{"formula": "inverse spinel cadmium stannate", "sg": "Imma, #74", "xc": "GLLB-SC", "electron effective mass [electron masses]": 0.24, "expt.": "Cd2SnO4 (phase not stated): electron mass = 0.34 m_e (film, 298 K, degenerate n-type, sputtered, method of four coefficients)"}
{"formula": "bcc indium", "case": "uniaxial strain ∥ [111]: +2%", "xc": "PBE", "lattice constant a [Å]": 3.797, "density [g/cm³]": 6.972, "mean distance to the nearest neighbour [Å]": 3.266, "shortest distance from In to its first shell of neighbours [Å]": 3.266, "longest distance from In to its first shell of neighbours [Å]": 3.352, "mean transverse strain [%]": -0.919, "expt.": "unstrained In (distorted fcc, I4/mmm): density = 7.3 g/cm³"}
{"formula": "PdCoSe2", "sg": "R-3m", "case": "-2.4% biaxial strain in the (0001) plane", "xc": "PBEsol", "volume [Å³ per atom]": 17.0}
{"formula": "titanium diselenide", "case": "2D slab, +3% in-plane biaxial strain", "xc": "PET-MAD-S 1.6 (machine-learned potential)", "remark": "without LO-TO splitting", "highest zone-center phonon [cm⁻¹]": 297}
{"formula": "trigonal selenium", "xc": "vdW-DF-cx", "computed smallest direct gap [eV]": 0.410, "expt.": "smallest direct gap = 1.95 eV (at an unstated temperature)"}
{"formula": "ZrSiC2", "sg": "R3m, #160", "xc": "r²SCAN", "volume [Å³ per atom]": 13.4}
{"formula": "HfTaC2", "sg": "P4/mmm, #123", "xc": "PET-OMat-S (machine-learned potential)", "lowest optical phonon at the zone centre (negative if imaginary) [cm⁻¹]": 159.1}
{"formula": "cubic perovskite strontium titanate", "case": "uniaxial strain ∥ [111]: -4.5%", "xc": "GW (G0W0 from PBE)", "computed band gap [eV]": 3.15, "expt.": "unstrained SrTiO3 (cubic perovskite, Pm-3m): band gap = 3.2 eV"}
{"formula": "ScGe2SbTe5", "sg": "P3m1, #156", "case": "uniaxial strain ∥ [1-100]: +1.6%", "xc": "LDA", "volume [Å³ per atom]": 28.2}
{"formula": "molybdenum ditelluride", "case": "2D slab, +0.5% in-plane biaxial strain", "xc": "LDA", "electron effective mass [electron masses]": 0.53}
{"formula": "NaLaZr2O6", "sg": "Pmma, #51", "case": "33% unlike-species pairs, Pmma ordering", "xc": "SevenNet-0+D3(BJ) (machine-learned potential)", "energy relative to the Imm2 order [meV/atom]": -21.54}
{"formula": "Cd4MnSe5", "sg": "R3m", "case": "at 2 GPa", "xc": "PBEsol", "lattice constant a [Å]": 4.228, "lattice constant c [Å]": 51.43, "density [g/cm³]": 5.629, "mean distance to the nearest neighbour [Å]": 2.567, "shortest distance from Mn to its first shell of neighbours [Å]": 2.466, "longest distance from Mn to its first shell of neighbours [Å]": 2.520}
{"formula": "Ru6GeSi", "sg": "P4/mmm, #123", "xc": "PET-OMat-S (machine-learned potential)", "formation energy [eV per atom]": 0.13}
{"formula": "Mg2CdSbCl3", "sg": "P4/mmm, #123", "xc": "PBE", "bulk modulus [GPa]": 43}
{"formula": "TaNbO5", "sg": "P2/m, #10", "xc": "HSE06@PBE", "computed smallest direct gap [eV]": 4.527}
{"formula": "Li2AgSb", "sg": "Cmcm, #63", "case": "under biaxial strain of +2.4% in the (001) plane, other dimensions fixed", "xc": "PET-MAD-S 1.6 (machine-learned potential)", "energy relative to the unstrained cell [meV/atom]": 4.373, "mean in-plane stress, positive in tension [GPa]": 1.331}